Simulation summary

Calculations on beta-Ge3N4 with LAK (remark: doubtful) yield a hole effective mass (harmonic mean over directions) of 5.715 m0.

With HSEsol, we obtain for ordered CdSe0.5S0.5 [P-4m2, No. 115] ((001) biaxial strain, ε = +1.5%) a calculated band-gap energy of 1.51 eV.

With revTPSS, we obtain for Fe2CoPd [P4/mmm, No. 123] (lattice fixed to that of Fe2CoNi) a net magnetization of 1.90 Bohr magnetons per atom.

With PBEsol, we obtain for PNbS4 [I-4, No. 82] a volume of 24.4 Å³ per atom.

With PBE0@PBE, we obtain for Na3Y3Se5S [Cm, No. 8] (at 1 GPa) a calculated E_g (direct) of 4.051 eV.

With PET-OMat-S (machine-learned potential), we obtain for Hf2W2C3 [R-3m] a G_H of 88.44 GPa, a modulus of elasticity (Hill average) of 236.0 GPa, a C11 of 402.9 GPa, a C12 of 157.2 GPa, a C13 of 158.0 GPa and a C33 of 381.9 GPa.

Measurements on Hf (P63/mmc) find a volume of 22.38 Å³/atom (diffraction). With PBE, we obtain for hcp Hf [P6_3/mmc, No. 194] a volume of 22.6 Å³ per atom.

Calculations on SiI3 [C2/m, No. 12] with SevenNet-l3i5+D3(BJ) (machine-learned potential) (remark: without LO-TO splitting) yield an ω_max(Γ) of 514 cm-1.

Calculations on a 2D sheet of ScFeCl6 (biaxially strained in plane by +2%) with HSE06 yield a net magnetization of 0.62 Bohr magnetons per atom.

With SevenNet-0 (machine-learned potential), we obtain for Ag2NiSn [Pm] (+3.6% biaxial strain in the (001) plane, other dimensions held) a strain energy E_s of 20.29 meV per atom and an average in-plane normal stress (+ tensile, − compressive) of 4.696 GPa.

Experiment gives SnO2 (P42/mnm) a static permittivity of 9 (ceramic). With PBEsol, we obtain for rutile SnO2 [P42/mnm] (remark: doubtful) a total (electronic + ionic) dielectric constant of 12.3.

Calculations on MnBO3 [C2/c, No. 15] with PBE+U yield a formation energy of -2.41 eV/atom.

Calculations on ZnTe [P6_422, No. 181] ((0001) biaxial strain, ε = +1.5%) with bond-order (force field) (remark: doubtful: it relaxed to a cell whose proportions differ from the given one's by over 8%) yield a strain energy E_s of 2.584 meV per atom and an average in-plane normal stress (+ tensile, − compressive) of 1.100 GPa.

Calculations on RuCo3Si8 [R-3m, No. 166] (at 4 GPa) with r2SCAN yield a volume of 12.8 Å³ per atom.

With PBEsol, we obtain for Pb2SnTiO6 [P4/mmm, No. 123] a CBM effective mass of 0.28 m0.

Calculations on a 2D sheet of HfS2 with PBE yield an average distance from each atom to its closest neighbor of 2.555 Å, a thickness t measured between outermost atomic centres of 2.889 Å, an a of 3.651 Å and a mean distance d_avg of the 6 nearest atoms from the Hf site of 2.555 Å.

Calculations on Mg2Pb3S4Se [Imm2] (+3% biaxial strain in the (001) plane, other dimensions held) with PBEsol yield a hole effective mass (harmonic mean over directions) of 0.423 m0, a strain energy E_s of 16.51 meV per atom and an average in-plane normal stress (+ tensile, − compressive) of 3.627 GPa.

With PBE, we obtain for a 2D sheet of SiSe2 a calculated band-gap energy of 0.47 eV.

With PET-OMAD-S+D3(BJ) (machine-learned potential), we obtain for ordered InSe0.5S0.5 [R3m, No. 160] ((0001) biaxial strain, ε = -0.75%) a strain energy E_s of 0.732 meV per atom and an average in-plane normal stress (+ tensile, − compressive) of -0.623 GPa.

With GFN1-xTB (tight binding), we obtain for 1T-NbSe2 [P-3m1] (-1.5% biaxial strain in the (0001) plane, other dimensions held) a DOS near E_F (about ±0.2 eV) of 1.158 states/eV per atom, an average Fermi velocity of 2.248 10⁵ m/s, a strain energy E_s of 2.973 meV per atom and an average in-plane normal stress (+ tensile, − compressive) of -2.159 GPa.

Calculations on Ba2HfZrP4 [P4mm, No. 99] ((001) biaxial strain, ε = -1%) with PET-OMAD-S (machine-learned potential) yield a strain energy E_s of 2.361 meV per atom and an average in-plane normal stress (+ tensile, − compressive) of -1.395 GPa.

With optB88-vdW, we obtain for MoReS3Se [P3m1, No. 156] a DOS near E_F (about ±0.2 eV) of 0.412 states/eV per atom.

Measurements on Mg2Sn (Fm-3m) find a highest zone-centre phonon of 221 cm⁻¹ (antifluorite, ceramic, 300 K, Raman spectroscopy). With r2SCAN, we obtain for cubic Mg2Sn (remark: without LO-TO splitting) an ω_max(Γ) of 224 cm-1.

With mBJ, we obtain for MnSiN2 [Pna21] (spins ferromagnetic) a maximum atom-resolved spin moment of 4.349 μ_B.